Calculated properties

PbSi4C5 (R3m) (ε_[0001] = -0.5%, uniaxial) was studied in PBE, where its a equals 3.221 Å, its c equals 39.77 Å, its D_calc equals 5.292 g cm⁻³, its ⟨dNN⟩ equals 1.908 Å, its shortest Si nearest-neighbour distance equals 1.831 Å and its longest Si bond length in the first coordination shell equals 1.958 Å. Within PBE+U, TbGd4Tl3 (I4/mcm) is found to have an a of 12.34 Å and a c of 6.227 Å. Within PBEsol, Sb3InO4S2 (Amm2) (at 8 GPa) is found to have an a of 5.074 Å, a b lattice parameter of 5.076 Å, a c of 11.28 Å, a D_calc of 6.951 g cm⁻³ and a ⟨dNN⟩ of 2.283 Å. Sr3TiMoO7 (I4mm) was studied in PBEsol, where its a equals 3.896 Å, its c equals 20.53 Å, its D_calc equals 5.527 g cm⁻³, its ⟨dNN⟩ equals 2.106 Å, its shortest Mo nearest-neighbour distance equals 1.948 Å and its longest Mo bond length in the first coordination shell equals 2.064 Å. Within PBEsol, GeSiO4 (I-4) (-1% uniaxial strain along [001]) is found to have an a of 5.012 Å, a c of 7.374 Å, a D_calc of 2.952 g cm⁻³, a ⟨dNN⟩ of 1.649 Å, a shortest Si nearest-neighbour distance of 1.631 Å and a longest Si bond length in the first coordination shell of 1.631 Å. Within PBEsol, PdNi3Ge4 (Pm) ((010) in-plane biaxial strain of -1.6%) is found to have an a of 5.371 Å, a b lattice parameter of 3.522 Å, a c of 5.773 Å, a D_calc of 8.714 g cm⁻³, a ⟨dNN⟩ of 2.356 Å and a shortest Ni nearest-neighbour distance of 2.291 Å. Within PBE, NiAuSn8 (C222) (ε_[001] = +4.5%, uniaxial) is found to have an a of 6.466 Å, a b lattice parameter of 11.53 Å, a c of 6.853 Å, a D_calc of 7.837 g cm⁻³, a ⟨dNN⟩ of 2.779 Å and a shortest Au nearest-neighbour distance of 2.962 Å. PtMoTe4 (P-6m2) was studied in rev-vdW-DF2, where its a equals 3.648 Å, its c equals 13.27 Å, its D_calc equals 8.703 g cm⁻³, its ⟨dNN⟩ equals 2.734 Å, its shortest Pt nearest-neighbour distance equals 2.714 Å and its longest Pt bond length in the first coordination shell equals 2.714 Å. Within PBE, Ti4H5 (P-42m) is found to have an a of 4.237 Å, a c of 4.551 Å, a D_calc of 3.994 g cm⁻³ and a ⟨dNN⟩ of 1.882 Å. Within PBE, Ba2YNbO6 (Fm-3m) is found to have an a of 8.504 Å, a D_calc of 5.967 g cm⁻³, a ⟨dNN⟩ of 2.231 Å, a shortest Ba nearest-neighbour distance of 3.009 Å and a longest Ba bond length in the first coordination shell of 3.009 Å. Experiment gives it a = 8.436 Å and a density of 6.11 g/cm³. Within LDA, Nb5MoN6 (P-6m2) is found to have an a of 2.935 Å, a c of 16.38 Å, a D_calc of 8.761 g cm⁻³, a ⟨dNN⟩ of 2.169 Å, a shortest N nearest-neighbour distance of 2.146 Å and a longest N bond length in the first coordination shell of 2.191 Å. BaPbZr2O6 (P4/mmm) (-1.5% uniaxial strain along [110]) was studied in PBEsol, where its a equals 4.150 Å, its c equals 8.350 Å, its D_calc equals 7.195 g cm⁻³, its ⟨dNN⟩ equals 2.241 Å, its shortest Pb nearest-neighbour distance equals 2.903 Å and its longest Pb bond length in the first coordination shell equals 2.966 Å. Ca3FeBSi2 (C2/m) was studied in PBE, where its a equals 10.60 Å, its b lattice parameter equals 4.242 Å, its c equals 13.28 Å and its conventional-cell β equals 111.5 deg. Within PBEsol, Ga3Al2Sb3Bi2 (R3m) (-1% biaxial strain in the (0001) plane) is found to have an a of 4.349 Å, a c of 54.08 Å, a D_calc of 5.885 g cm⁻³, a ⟨dNN⟩ of 2.667 Å, a shortest Ga nearest-neighbour distance of 2.650 Å and a longest Ga bond length in the first coordination shell of 2.729 Å. Within PBEsol, ordered Ta0.625Nb0.375C (R-3m) is found to have an a of 3.142 Å, a c of 61.58 Å, a D_calc of 12.11 g cm⁻³ and a ⟨dNN⟩ of 2.216 Å. TiMoGe2Si2 (C2) ((100) in-plane biaxial strain of -1.2%) was studied in PBEsol, where its a equals 4.768 Å, its b lattice parameter equals 8.271 Å, its c equals 4.867 Å, its D_calc equals 6.771 g cm⁻³, its ⟨dNN⟩ equals 2.533 Å and its shortest Ti nearest-neighbour distance equals 2.548 Å. Sc2InHf2N5 (R-3m) (under 12 GPa pressure) was studied in PBE, where its a equals 3.171 Å, its c equals 41.95 Å, its D_calc equals 8.618 g cm⁻³, its ⟨dNN⟩ equals 2.225 Å, its shortest Hf nearest-neighbour distance equals 2.088 Å and its longest Hf bond length in the first coordination shell equals 2.294 Å. Within PBE, KCr3O8 (C2/m) (NM calculation) is found to have an a of 8.988 Å, a b lattice parameter of 5.427 Å, a c of 7.743 Å, a D_calc of 2.844 g cm⁻³ and a ⟨dNN⟩ of 1.787 Å. When KCr3O8 (C2/m) is measured, a = 8.572, b = 5.463, c = 7.623 Å (X-ray powder diffraction, on the paper's own axes). GaAl2PAs2 (P3m1) (under 4.5 GPa pressure) was studied in PBEsol, where its a equals 3.892 Å, its c equals 9.540 Å, its D_calc equals 4.041 g cm⁻³, its ⟨dNN⟩ equals 2.366 Å, its shortest P nearest-neighbour distance equals 2.324 Å and its longest P bond length in the first coordination shell equals 2.359 Å. Ta2CrV2N5 (P3m1) (ε_[0001] = +0.5%, uniaxial) was studied in PBEsol, where its a equals 2.812 Å, its c equals 13.58 Å, its D_calc equals 10.46 g cm⁻³, its ⟨dNN⟩ equals 2.091 Å, its shortest N nearest-neighbour distance equals 2.051 Å and its longest N bond length in the first coordination shell equals 2.192 Å. ordered Mg0.75Zn0.25O (R-3m) was studied in PBEsol, where its a equals 2.993 Å, its c equals 29.24 Å, its D_calc equals 4.442 g cm⁻³, its ⟨dNN⟩ equals 2.107 Å and its d_min(Zn–any atom) equals 2.136 Å. Nd2NiO4 (I4/mmm) was studied in PBE (remark: not the ground state), where its a equals 3.788 Å, its c equals 12.45 Å, its D_calc equals 7.640 g cm⁻³, its ⟨dNN⟩ equals 2.099 Å, its shortest Nd nearest-neighbour distance equals 2.283 Å and its longest Nd bond length in the first coordination shell equals 2.726 Å. In the lab, it shows a = 3.81, c = 12.31 Å (K2MgF4 type). 2H-copper gallium oxide was studied in PBE, where its a equals 3.022 Å, its c equals 11.57 Å, its D_calc equals 6.001 g cm⁻³, its ⟨dNN⟩ equals 1.910 Å, its shortest Ga nearest-neighbour distance equals 2.020 Å and its longest Ga bond length in the first coordination shell equals 2.020 Å. Experimentally, CuGaO2 (R-3m) has a density of 6.034 g/cm³ (X-ray). Li2Ni5Ga3 (Cmcm) was studied in PBE, where its a equals 4.122 Å, its b lattice parameter equals 12.09 Å and its c equals 10.37 Å.